MgInSi [P1̄] | r2SCAN | E_form -0.1 eV per atom
ordered Mg₀.₅Hg₀.₅Se [I4̄2d] | HSE06 | theoretical energy band gap 1.7 eV
InGe₂As [I4̄2d] | r2SCAN | E_form 0.0 eV per atom
K₂MnAgH₆ [Fm3̄m] | r2SCAN | largest atomic magnetic moment 3.19 μ_B | spontaneous magnetization 0.38 T | Fermi-level spin polarization magnitude 100 % | energy of the lowest non-ferromagnetic order relative to the ferromagnetic state 47 meV per magnetic atom
LuCuO₃(100) surface [Pnma] | r²SCAN+U | surface energy 1.2 J m⁻²
VBO₄(100) surface [I4̄] | r2SCAN | surface energy 0.3 J m⁻²
rock-salt InAs [Fm-3m], no spin | r²SCAN+rVV10 | average volume per atom 23 Å³/atom [experiment: InAs (F-43m): volume = 27.79 Å³/atom (diffraction)]
AgMg₂AlSe₄ [I4̄2m] | r²SCAN+rVV10 | density 4.12 g/cm³ | formation energy ΔE_cp relative to the most competing phases 10 meV per atom | cohesive energy per atom 3.75 eV per atom
Ca4Ga5As [R-3m] | r2SCAN | E_form -0.6 eV per atom
ordered Cs₀.₅Rb₀.₅K₂P [R3̄m] | LAK | E_form -0.3 eV per atom
SrSc3As3 [C2/m], compare: mixture | BEEF-vdW | formation energy calculated with the BEEF-vdW functional -1.178 eV per atom | BEEF-vdW ensemble standard deviation of the formation energy 0.159 eV per atom | uncertainty in the energy above the competing-phase mixture 17 meV per atom | ensemble probability of stability against decomposition into its competing phases 4 %
Y₃S₅ [P6₃/mmc] | r²SCAN+rVV10 | density 3.48 g/cm³ | formation energy ΔE_cp relative to the most competing phases 302 meV per atom | cohesive energy per atom 5.53 eV per atom | DOS at E_F 0.72 per eV per atom
Mn₃Fe₃Sc₄Ga₂O₁₈ [Cm] | r²SCAN+U | density 4.79 g/cm³
TiTaFe2 [Fm-3m], double counting: fixed, bands: r2scan, kelvin: 600 | r²SCAN+DMFT at 600 K with a fixed double counting | magnetic-ion contribution to the states at the poorer edge of the DMFT gap (0 if there is no gap or a wide band sets it) 0.00 %
NiSc₂O₄ [P4₁22] | r²SCAN+U | density 4.31 g/cm³ | formation energy ΔE_cp relative to the most competing phases 99 meV per atom
ordered Hg₀.₂Zn₀.₈Se(101) surface [P2₁] | r²SCAN+rVV10 | surface energy 0.5 J m⁻²
IrAg [Pmmn] | r2SCAN | average volume per atom 16 Å³/atom
TaMo4C [P4/nmm] | r2SCAN | magnetic moment 0.0 Bohr magnetons per atom
Lu₂ZrO₅ [P1] | r2SCAN | density 8.31 g/cm³ | formation energy ΔE_cp relative to the most competing phases 11 meV per atom | cohesive energy per atom 7.39 eV per atom
Zn₂TiO₃ [P6̄m2] | r²SCAN+U | magnetic moment 0.0 Bohr magnetons per atom
Ba2BeP2 [Ibam] | SCAN | E_form -1.1 eV per atom
Mo₃Mn₂C [R3] | PBEsol | largest atomic magnetic moment 2.15 μ_B | spontaneous magnetization 0.08 T | Fermi-level spin polarization magnitude 11 % | energy of the lowest non-ferromagnetic order relative to the ferromagnetic state -61 meV per magnetic atom
Ti₁₅CrCu₈O₄ [R3̄m] | r2SCAN | theoretical energy band gap 0.0 eV
Cs₅NiBi₃ [Cmcm], non-spin-polarized | r2SCAN | average volume per atom 48 Å³/atom